Mn6Ga2Al (C2/m) by HSE06 => calculated band gap 0.00 eV
carbon ditelluride (Pbcn), at 1.5 GPa by r²SCAN+D3(BJ) => calculated band gap 0.44 eV
Cu1 Nb1 O3 (P2₁/c), -1% biaxial strain in the (001) plane by PBEsol => calculated band gap 0.67 eV; vs measured: unstrained Cu1 Nb1 O3 (monoclinic, C2/m): band gap = 2.0 eV
Ge3 O8 Pb1 (C2/m) by mBJ => calculated band gap 1.90 eV
Au1 Ca2 Mg1 N1 (P4/mmm) by LDA => calculated band gap 0.00 eV
Co2 Fe2 Ga2 Ni1 Rh1 (P4̄m2) by r2SCAN => calculated band gap 0.00 eV
Ag9 Li1 (P4/m), on the lattice of Ag9Cu by MVS => calculated band gap 0.00 eV
HfTiZrS3Se3 (R3) by HSE06+D3(BJ) => calculated band gap 0.97 eV
PbSrNBr (R3m) by LDA => calculated band gap 1.71 eV
Ge3 Pb1 Te4 (R3m) by BEEF-vdW => calculated band gap 0.70 eV
gallium monosulfide (P6₃/mmc), started as NiAs type by HSE06 => calculated band gap 0.00 eV; vs measured: GaS (β): band gap = 2.5 eV (indirect)
cadmium zirconate (R3̄) by rMS-RPBEl => calculated band gap 3.46 eV
Cs1 H1 Te1 (P2₁/m), at 1 GPa by PBEsol => calculated band gap 1.30 eV
Ge1 Mg3 P6 Si2 (C2) by r2SCAN => calculated band gap 0.85 eV
indium monobromide (Cmcm), -3% biaxial strain in the (010) plane by LDA => calculated band gap 0.40 eV; vs measured: unstrained InBr (Cmcm): band gap = 2.13 eV (single crystal, 2 K, wavelength-modulated absorption)
orthorhombic mercury monoxide, -1.6% biaxial strain in the (010) plane by ωB97X => calculated band gap 7.39 eV; vs measured: unstrained HgO (montroydite, Pnma): band gap = 1.9 eV